cubic niobium phosphide (Fm3̄m) by PET-OMAD-S (machine-learned potential) -> compression modulus 179 GPa [experimental value: NbP (I41md): bulk modulus = 207 GPa (synchrotron XRD in a diamond anvil cell)]
NaTl-type LiZn (Fd3̄m) by SevenNet-l3i5 (machine-learned potential) -> atomic volume 14.7 Å³ per atom [experimental value: volume = 15.14 Å³/atom (diffraction)]
cadmium(II) iodide, ultrathin sheet, +2.25% biaxial strain in its plane by HSE06 -> calculated bandgap 3.60 eV
WCu (P4/nmm) by LDA -> calculated bandgap 0.00 eV
Ga5NSb4 (P4/mmm) by PET-OMAD-S (machine-learned potential) -> atomic volume 21.6 Å³ per atom
rhombohedral Ta₂Nb₃C₅ (R3̄m), -0.5% biaxial strain in the (0001) plane by GGA-PBE -> D(E) averaged from about 0.2 eV below to about 0.2 eV above EF 0.366 states/eV per atom, E(ε) − E(0) 1.151 meV/atom, mean in-plane normal stress in the tension-positive convention -2.989 GPa
MgCu2-type ZrZn₂ by r²SCAN -> D(E) averaged from about 0.2 eV below to about 0.2 eV above EF 1.185 states/eV per atom
orthorhombic W₅Ni (Cmmm), at 7.5 GPa by GGA-PBE -> atomic volume 15.0 Å³ per atom
monoclinic Ge₅STe₄ (Cm), +2.4% biaxial strain in the (001) plane, other dimensions held by GLLB-SC -> directionally averaged hole effective mass (harmonic mean) 0.339 m0
monoclinic YGaAlN₃ (Cm) by PET-MAD-S 1.6+D3(BJ) (machine-learned potential) -> lowest optical phonon frequency at Γ (imaginary shown as negative) 138.1 cm⁻¹
Sc₄COCl₄, ultrathin sheet, +0.75% biaxial strain in its plane by GGA-PBEsol -> average nearest-neighbor distance 2.377 angstrom, vertical distance between the top and bottom atoms 5.698 angstrom, shortest center-to-vertex distance in the Sc coordination polyhedron 2.243 angstrom, longest Sc–X distance (X = first-shell neighbor) 2.572 angstrom
chalcopyrite magnesium silicon nitride, at 7.5 GPa by HSE06@PBE -> calculated direct gap Eg,dir 4.979 eV [experimental value: MgSiN2 (Pna21): smallest direct gap = 6.35 eV (film, optical transmittance)]
zinc-blende gallium antimonide (F4̄3m), +3% uniaxial strain along [111] by LDA -> atomic volume 28.1 Å³ per atom
rhombohedral NiMn (R3̄m) by GGA-PBEsol -> D(E) averaged from about 0.2 eV below to about 0.2 eV above EF 1.735 states/eV per atom, mean Fermi velocity ⟨vF⟩ 2.652 10⁵ m/s, maximum atom-resolved spin moment 0.001 μB
Li4TiO4 (Cmcm), -1% uniaxial strain along [001] by GGA-PBE (remark: doubtful: the k-points may have missed a band edge, or a crossing of bands) -> average electron effective mass 4.72 m0
AlGaAs2 (Pmn21) by GGA-PBEsol -> atomic volume 23.0 Å³ per atom
tetragonal SiS2 (I-42d), -4.5% uniaxial strain along [100], other dimensions held by GGA-PBEsol -> E(ε) − E(0) 8.204 meV/atom, applied uniaxial stress (σ > 0 for tension) -2.828 GPa
rhombohedral B₂NP (R3m), Pm order with 50% unlike pairs by revPBE (remark: doubtful: it includes the strain energy of another functional's geometry) -> energy relative to the R3m ordering -0.005 meV/atom
cadmium thiogallate (CdGa₂S₄) by GGA-PBEsol -> atomic volume 22.4 Å³ per atom [experimental value: volume = 22.37 Å³/atom (diffraction)]
rhombohedral K₃NaCrCl₆ (R3̄m), at 2 GPa by LDA -> magnetic moment 0.36 μB per atom
monoclinic In₂GeSiO₇ (Cm) by rSCAN -> calculated bandgap 3.17 eV
tetragonal Ti₂ZrCN₂ (I4/mmm), -4.5% biaxial strain in the (110) plane, other dimensions held by r²SCAN -> average nearest-neighbor distance 2.028 angstrom, shortest center-to-vertex distance in the Zr coordination polyhedron 2.127 angstrom, longest Zr–X distance (X = first-shell neighbor) 2.227 angstrom
Zr₄Se₃S₃Te₂, ultrathin sheet by LDA (remark: doubtful) -> WF 5.55 eV
orthorhombic SnSiO₄ (Cmmm), +3% biaxial strain in the (001) plane by PBE+D3 -> E(ε) − E(0) 19.59 meV/atom, mean in-plane normal stress in the tension-positive convention 9.599 GPa